Simulation summary

- CsAs4N3O6 [P6/mmm]: r²SCAN+D3(BJ) atomic volume 17 Å^3/atom
- NbMo11 [Immm]: PBEsol atomic volume 15 Å^3/atom
- Ga4Al2As3Sb3 [P3m1], -1.5% biaxial strain in the (0001) plane: MACE-MPA-0 (machine-learned potential) atomic volume 26 Å^3/atom
- Y5Se7 [C2/m]: PBEsol atomic volume 25 Å^3/atom
- MgYNi4 [F-43m], -2% [110] uniaxial strain: r2SCAN atomic volume 14 Å^3/atom
- Ag2S3 [R-3m], at 2.5 gigapascals: LDA atomic volume 16 Å^3/atom
- CH3N3O2Se [P-1], at 6 gigapascals: rVV10 atomic volume 10 Å^3/atom
- Pb2CN2Cl2 [C2/m]: r2SCAN atomic volume 21 Å^3/atom
- TaRh [P21/m]: r2SCAN atomic volume 16 Å^3/atom
- TaCoNi2Si5 [Imm2]: r2SCAN atomic volume 14 Å^3/atom
- urea (CH4N2O): rVV10 atomic volume 9 Å^3/atom [experimental value: volume 9.11 Å³/atom (293 K, diffraction)]
- GdScCu4 [Pmna]: PBEsol atomic volume 16 Å^3/atom
- PbMgSeTe [P2/m]: r2SCAN atomic volume 28 Å^3/atom
- C5H4N2O3Se2 [P-1]: r²SCAN+D3(BJ)-ATM atomic volume 12 Å^3/atom
- MgSn3N4 [Pm-3m]: PBEsol atomic volume 13 Å^3/atom
- YRh2P2 [P4/nmm], +1% [001] uniaxial strain: r2SCAN atomic volume 16 Å^3/atom
- A15 Nb3Sn [Pm-3n], -3% biaxial strain in the (110) plane: PBEsol atomic volume 18 Å^3/atom [experimental value: unstrained Nb3Sn (Pm-3n): volume 18.42 Å³/atom (diffraction)]
- BaSrAl4Te4Se4 [C222]: PBEsol atomic volume 30 Å^3/atom
- C6H5FN2 [P-1]: r²SCAN+D3(BJ) atomic volume 10 Å^3/atom
- FeV3P4 [Pm]: r2SCAN (remark: doubtful) atomic volume 13 Å^3/atom
- B7N3P3As [Imm2]: GFN1-xTB (tight binding) atomic volume 9 Å^3/atom
- Mn2HfTeO8 [Cmmm], ferromagnetic (001) sheets with alternating magnetization: mBEEF atomic volume 12 Å^3/atom
- Ta3Ti3WIr5 [Cmm2], at 2.5 gigapascals: HSE06 atomic volume 15 Å^3/atom
- ordered GeS0.1Se0.1Te0.8 [C2/m]: PBEsol atomic volume 25 Å^3/atom
- ZrTiV3Fe [R3m]: PET-OMat-S (machine-learned potential) atomic volume 15 Å^3/atom
- MgPd5AlGa [I4mm]: MS0 atomic volume 15 Å^3/atom
- GdPd2Ga3 [P6/mmm]: r2SCAN atomic volume 17 Å^3/atom
- Pb2SnSTe2 [I4/mmm], at 4.5 GPa: PET-MAD-S 1.6 (machine-learned potential) atomic volume 29 Å^3/atom
- CsGaO2 [Fd-3m]: LDA atomic volume 18 Å^3/atom
- Sn7C3 [Cm]: PBEsol atomic volume 24 Å^3/atom
- C6Cl4O2 [P21/c], at 1.5 GPa: rVV10 atomic volume 15 Å^3/atom [experimental value: C6Cl4O2 (P21/c) at ambient pressure: volume 16.71 Å³/atom (123 K, diffraction)]
- TbMn4Au [F-43m]: SevenNet-0 (machine-learned potential) (remark: not the ground state) atomic volume 15 Å^3/atom